Simulation summary

monoclinic TaW<sub>7</sub> in #10, -2.25% strain applied along the [001] axis by EAM (force field) → E(ε) − E(0) 9.711 meV per atom, uniaxial stress σ (positive in tension) -8.605 GPa
tetragonal ordered Ca<sub>0.5</sub>Sr<sub>0.5</sub>SnO<sub>3</sub> in #123 by r2SCAN meta-GGA (remark: doubtful: it includes the strain energy of another functional's geometry) → heat of formation -2.45 eV/atom
B2 RuAl in Pm-3m, +2% biaxial strain in the (111) plane, other dimensions held by GGA-PBEsol → computed VBM–CBM gap 0.00 eV [measured: unstrained RuAl (Pm-3m): band gap = 0 eV (metallic, no gap)]
zinc-blende ZnSe in F-43m, +2.4% uniaxial strain along [110], other dimensions held by GGA-PBEsol → average nearest-neighbor distance ⟨d<sub>NN</sub>⟩ 2.454 Å, shortest bond length from Se to its first coordination sphere 2.454 Å, maximum first-shell bond length around selenium 2.468 Å
trigonal ordered Cd<sub>0.5</sub>Zn<sub>0.5</sub>O in #156, +1% strain applied along the [0001] axis by GGA-PBEsol → E(ε) − E(0) 0.481 meV per atom, uniaxial stress σ (positive in tension) 1.253 GPa
monoclinic Zn<sub>2</sub>As<sub>3</sub>I in #15, +0.75% strain applied along the [010] axis by GGA-PBE → E(ε) − E(0) 0.220 meV per atom, uniaxial stress σ (positive in tension) 0.451 GPa
Ga2AlBAs4 in Pm by DFT-LDA → computed VBM–CBM gap 0.42 eV
hexagonal BaAgBi in #194, P = 0.5 GPa by r2SCAN meta-GGA → lattice parameter a 4.968 Å, c-axis length 9.262 Å, mass per unit volume 7.618 g/cc, average nearest-neighbor distance ⟨d<sub>NN</sub>⟩ 3.141 Å, shortest bond length from Bi to its first coordination sphere 2.868 Å, maximum first-shell bond length around bismuth 2.868 Å [measured: BaAgBi (P63/mmc) at ambient pressure: a = 4.942, c = 9.125 Å (293 K, diffraction)]
cubic perovskite CsHgF<sub>3</sub> in #221 by PBE+D4 → computed VBM–CBM gap 0.60 eV
orthorhombic Mg<sub>7</sub>SiN<sub>6</sub> in #72, under biaxial strain of -1.6% in the (001) plane by MACE-MPA-0+D3(BJ) (machine-learned potential) → volume 11.0 Å^3/atom
tetragonal MgTaNbO<sub>6</sub> in #113, under biaxial strain of -3.6% in the (001) plane by PET-OMat-S (machine-learned potential) → volume 11.3 Å^3/atom
orthorhombic SnTiSi<sub>2</sub>O<sub>8</sub> in #47 by rigid-ion Morse (force field) → volume 9.8 Å^3/atom